Calculated properties

Crystal & Space group & System & Method & Remark & Result & experimental value \\
\hline
ZrTiPt2Si4 & C2/m & 2 + 2 superlattice & SevenNet-0 (machine-learned potential) & doubtful: it relaxed to a cell whose proportions differ from the given one's by over 8% & shear modulus (Hill average) 28.90 GPa; Young's modulus (Hill average) 81.38 GPa; Poisson's ratio (Hill average) 0.408; longitudinal speed of sound in a polycrystal 4.693 km/s; transverse speed of sound in a polycrystal 1.850 km/s; elastic Debye temperature 248.9 K & - \\
MoPd3 & I4/mmm & - & EAM (force field) & - & shear modulus (Hill average) 31.45 GPa; Young's modulus (Hill average) 88.11 GPa; elastic constant C11 165.5 GPa; elastic constant C12 137.6 GPa; elastic constant C13 139.5 GPa; elastic constant C33 167.7 GPa & - \\
Sr$_2$MgZnP$_2$F$_2$ & P$\bar{4}$m2 & superlattice with a 1 + 1 repeat & PET-MAD-S 1.6+D3(BJ) (machine-learned potential) & - & shear modulus (Hill average) 38.36 GPa; Young's modulus (Hill average) 95.79 GPa; highest zone-centre vibration of the computed cell 388.8 cm⁻¹; Poisson's ratio (Hill average) 0.249; longitudinal speed of sound in a polycrystal 5.296 km/s; transverse speed of sound in a polycrystal 3.063 km/s & - \\
La$_2$NiPtGe$_4$ & Amm2 & superlattice with a 1 + 1 repeat & SevenNet-l3i5 (machine-learned potential) & - & shear modulus (Hill average) 27.81 GPa; Young's modulus (Hill average) 75.35 GPa; highest zone-centre vibration of the computed cell 228.5 cm⁻¹; Poisson's ratio (Hill average) 0.354; longitudinal speed of sound in a polycrystal 3.861 km/s; transverse speed of sound in a polycrystal 1.834 km/s & - \\
ordered Sr$_{1.5}$Ca$_{1.5}$Zn & Pmmm & superlattice with a 1 + 1 repeat & SevenNet-l3i5 (machine-learned potential) & - & shear modulus (Hill average) 10.86 GPa; Young's modulus (Hill average) 25.99 GPa; Poisson's ratio (Hill average) 0.197; longitudinal speed of sound in a polycrystal 3.249 km/s; transverse speed of sound in a polycrystal 1.996 km/s; elastic Debye temperature 193.2 K & - \\
galena (lead monosulfide) & Fm$\bar{3}$m & - & DFT (PBEsol) & - & shear modulus (Hill average) 33.10 GPa; Young's modulus (Hill average) 83.91 GPa; elastic constant C11 148.7 GPa; elastic constant C12 15.97 GPa; elastic constant C44 19.94 GPa; Poisson's ratio (Hill average) 0.268 & shear modulus 31.9 GPa (galena, 298 K, isotropic average), Young's modulus 70.2 GPa (rock salt, ultrasonic sound velocity), C11 127 GPa (rock salt, 300 K), C12 29.8 GPa (300 K), C44 25 GPa (galena, single crystal, 298 K), Poisson's ratio 0.28 (galena, isotropic mean value for mineral) \\
WV$_2$Re$_2$Al & Imm2 & superlattice with a 1 + 1 repeat & MACE-MPA-0 (machine-learned potential) & - & shear modulus (Hill average) 75.28 GPa; Young's modulus (Hill average) 206.1 GPa; highest zone-centre vibration of the computed cell 250.3 cm⁻¹; Poisson's ratio (Hill average) 0.368; longitudinal speed of sound in a polycrystal 5.328 km/s; transverse speed of sound in a polycrystal 2.431 km/s & - \\
half-Heusler YbPdSb & - & - & r2SCAN meta-GGA & - & shear modulus (Hill average) 35.16 GPa; elastic constant C11 131.3 GPa; elastic constant C12 58.41 GPa; Poisson's ratio (Hill average) 0.314; longitudinal speed of sound in a polycrystal 3.717 km/s & - \\
zinc-blende scandium(III) nitride & F$\bar{4}$3m & - & DFT (PBEsol) & - & shear modulus (Hill average) 43.98 GPa; Young's modulus (Hill average) 120.1 GPa; elastic constant C11 178.5 GPa; elastic constant C12 134.5 GPa; elastic constant C44 69.72 GPa; Poisson's ratio (Hill average) 0.366 & - \\
KRbBr$_2$F$_2$ & Cmmm & superlattice with a 1 + 1 repeat & PET-MAD-S 1.6+D3(BJ) (machine-learned potential) & - & shear modulus (Hill average) 9.39 GPa; Young's modulus (Hill average) 25.07 GPa; Poisson's ratio (Hill average) 0.335; longitudinal speed of sound in a polycrystal 3.245 km/s; transverse speed of sound in a polycrystal 1.617 km/s; elastic Debye temperature 185.1 K & - \\
Hg2SnGeAs2P2 & C2 & 1 + 1 superlattice & MACE-MPA-0 (machine-learned potential) & - & shear modulus (Hill average) 12.91 GPa; Young's modulus (Hill average) 35.95 GPa; highest zone-centre vibration of the computed cell 301.1 cm⁻¹; Poisson's ratio (Hill average) 0.392; longitudinal speed of sound in a polycrystal 3.365 km/s; transverse speed of sound in a polycrystal 1.420 km/s & - \\
TiNbAl$_2$ & P4/mmm & superlattice with a 2 + 2 repeat & HSE06 hybrid DFT & doubtful & shear modulus (Hill average) 79.87 GPa; Poisson's ratio (Hill average) 0.259; longitudinal speed of sound in a polycrystal 7.033 km/s; transverse speed of sound in a polycrystal 4.012 km/s; elastic Debye temperature 523.6 K & - \\
Ti2ZnO & Cmcm & - & SevenNet-0 (machine-learned potential) & - & shear modulus (Hill average) 54.93 GPa; Young's modulus (Hill average) 143.1 GPa; highest zone-centre vibration of the computed cell 432.4 cm⁻¹; Poisson's ratio (Hill average) 0.303; longitudinal speed of sound in a polycrystal 5.775 km/s; transverse speed of sound in a polycrystal 3.071 km/s & - \\
Zr$_3$N & R$\bar{3}$c & - & SevenNet-l3i5 (machine-learned potential) & - & shear modulus (Hill average) 46.82 GPa; Young's modulus (Hill average) 126.0 GPa; elastic constant C11 192.4 GPa; elastic constant C12 96.65 GPa; elastic constant C13 108.8 GPa; elastic constant C33 214.4 GPa & - \\
CaNiPdGeSi & Pma2 & superlattice with a 2 + 2 repeat & MACE-MPA-0 (machine-learned potential) & - & shear modulus (Hill average) 30.87 GPa; Young's modulus (Hill average) 83.40 GPa; Poisson's ratio (Hill average) 0.351; longitudinal speed of sound in a polycrystal 4.779 km/s; transverse speed of sound in a polycrystal 2.291 km/s; elastic Debye temperature 296.7 K & - \\
2H-indium monoarsenide & - & - & r2SCAN meta-GGA & - & shear modulus (Hill average) 28.43 GPa; Young's modulus (Hill average) 73.25 GPa; elastic constant C11 99.11 GPa; elastic constant C12 41.96 GPa; elastic constant C13 30.22 GPa; elastic constant C33 115.7 GPa & InAs (F-43m): shear modulus 29.5 GPa (isotropic average of measured elastic constants), Young's modulus 74 GPa \\
ZrSnSi2O8 & P2/c & 2 + 2 superlattice & rigid-ion Morse (force field) & - & shear modulus (Hill average) 106.4 GPa; Young's modulus (Hill average) 276.2 GPa; Poisson's ratio (Hill average) 0.298; longitudinal speed of sound in a polycrystal 8.229 km/s; transverse speed of sound in a polycrystal 4.412 km/s; elastic Debye temperature 681.4 K & - \\
PdCuIn$_2$Bi & P3m1 & - & MACE-MPA-0 (machine-learned potential) & - & shear modulus (Hill average) 12.99 GPa; Young's modulus (Hill average) 36.51 GPa; elastic constant C11 87.25 GPa; elastic constant C12 63.18 GPa; elastic constant C13 52.12 GPa; elastic constant C33 75.31 GPa & - \\
Co₄Ir₂WMo & Amm2 & 1:1 superlattice & MACE-MPA-0 (machine-learned potential) & - & shear modulus (Hill average) 145.6 GPa; Young's modulus (Hill average) 373.6 GPa; highest zone-centre vibration of the computed cell 233.8 cm⁻¹; Poisson's ratio (Hill average) 0.283; longitudinal speed of sound in a polycrystal 5.731 km/s; transverse speed of sound in a polycrystal 3.153 km/s & - \\
AgLaPdPtAl2 & P2/c & 2 + 2 superlattice & SevenNet-l3i5 (machine-learned potential) & - & shear modulus (Hill average) 24.26 GPa; Young's modulus (Hill average) 67.26 GPa; Poisson's ratio (Hill average) 0.387; longitudinal speed of sound in a polycrystal 3.942 km/s; transverse speed of sound in a polycrystal 1.696 km/s; elastic Debye temperature 211.0 K & - \\
CdHgAs$_2$P$_2$ & C2 & superlattice with a 1 + 1 repeat & PET-OMAD-S (machine-learned potential) & - & shear modulus (Hill average) 19.82 GPa; Young's modulus (Hill average) 51.61 GPa; highest zone-centre vibration of the computed cell 358.3 cm⁻¹; Poisson's ratio (Hill average) 0.302; longitudinal speed of sound in a polycrystal 3.351 km/s; transverse speed of sound in a polycrystal 1.785 km/s & - \\
1T-PtSe2 & P-3m1 & - & BEEF-vdW & doubtful: it relaxed to a cell whose proportions differ from the given one's by over 8% & shear modulus (Hill average) 14.68 GPa; Young's modulus (Hill average) 35.72 GPa; elastic constant C11 125.0 GPa; elastic constant C12 35.70 GPa; elastic constant C13 8.23 GPa; elastic constant C33 2.84 GPa & PtSe2 (layered, P-3m1): C33 31.8 GPa (film, low-frequency Raman and coherent phonon spectroscopy) \\
Zr$_2$Pd$_4$ZnGa & P$\bar{6}$m2 & superlattice with a 2 + 2 repeat & PET-OMAD-S (machine-learned potential) & - & shear modulus (Hill average) 44.55 GPa; Young's modulus (Hill average) 121.3 GPa; Poisson's ratio (Hill average) 0.362; longitudinal speed of sound in a polycrystal 4.710 km/s; transverse speed of sound in a polycrystal 2.193 km/s; elastic Debye temperature 287.9 K & - \\
Gd$_2$VAsO$_8$ & Pmma & superlattice with a 2 + 2 repeat & DFT (PBEsol) & - & shear modulus (Hill average) 48.99 GPa; Young's modulus (Hill average) 130.8 GPa; largest spin moment on one atom 6.880 μB; Poisson's ratio (Hill average) 0.334; longitudinal speed of sound in a polycrystal 5.815 km/s; transverse speed of sound in a polycrystal 2.900 km/s & - \\
NaCl-type indium monophosphide & - & - & GFN1-xTB (tight binding) & - & shear modulus (Hill average) 50.69 GPa; Young's modulus (Hill average) 130.1 GPa; elastic constant C11 264.7 GPa; elastic constant C12 17.84 GPa; elastic constant C44 25.16 GPa; Poisson's ratio (Hill average) 0.283 & InP (F-43m): shear modulus 33 GPa, Young's modulus 86 GPa, Poisson's ratio 0.292 (isotropic average of measured elastic constants) \\
Au$_2$InSn & P$\bar{6}$m2 & superlattice with a 3 + 3 repeat & DFT (PBEsol) & doubtful: differences from other cells or methods may come from unequal k-meshes, smearings or other settings & shear modulus (Hill average) 24.26 GPa; Young's modulus (Hill average) 66.81 GPa & - \\
Ca$_2$Sn$_4$Se$_3$S$_3$ & P2/m & superlattice with a 1 + 1 repeat & DFT (PBEsol) & - & shear modulus (Hill average) 31.78 GPa; Young's modulus (Hill average) 80.49 GPa; Poisson's ratio (Hill average) 0.266; longitudinal speed of sound in a polycrystal 4.513 km/s; transverse speed of sound in a polycrystal 2.547 km/s; elastic Debye temperature 288.1 K & - \\
Pd$_2$CuNiIn$_4$Bi$_2$ & P3m1 & superlattice with a 1 + 1 repeat & MACE-MPA-0 (machine-learned potential) & - & shear modulus (Hill average) 17.85 GPa; Young's modulus (Hill average) 49.30 GPa; elastic constant C11 98.22 GPa; elastic constant C12 64.03 GPa; elastic constant C13 54.90 GPa; elastic constant C33 82.61 GPa & - \\
PtSnO & Pca2$_1$ & - & MACE-MPA-0 (machine-learned potential) & - & shear modulus (Hill average) 39.12 GPa; Young's modulus (Hill average) 106.1 GPa; highest zone-centre vibration of the computed cell 411.3 cm⁻¹; Poisson's ratio (Hill average) 0.356; longitudinal speed of sound in a polycrystal 3.983 km/s; transverse speed of sound in a polycrystal 1.885 km/s & - \\
ordered Ba$_{0.5}$Sr$_{0.5}$O & P$\bar{6}$m2 & superlattice with a 1 + 1 repeat & r2SCAN meta-GGA & - & shear modulus (Hill average) 37.95 GPa; Young's modulus (Hill average) 98.57 GPa; Poisson's ratio (Hill average) 0.299; longitudinal speed of sound in a polycrystal 4.813 km/s; transverse speed of sound in a polycrystal 2.578 km/s; elastic Debye temperature 323.1 K & - \\
TiCo2CuAlGa & Pmm2 & 1 + 1 superlattice & PET-OMat-S (machine-learned potential) & - & shear modulus (Hill average) 44.56 GPa; Young's modulus (Hill average) 120.9 GPa; Poisson's ratio (Hill average) 0.357; longitudinal speed of sound in a polycrystal 5.325 km/s; transverse speed of sound in a polycrystal 2.514 km/s; elastic Debye temperature 360.1 K & - \\
CuHg$_2$GaSe$_4$ & I$\bar{4}$2m & - & SevenNet-0 (machine-learned potential) & - & shear modulus (Hill average) 14.57 GPa; Young's modulus (Hill average) 39.78 GPa; elastic constant C11 59.49 GPa; elastic constant C12 42.60 GPa; elastic constant C13 43.61 GPa; elastic constant C33 65.06 GPa & - \\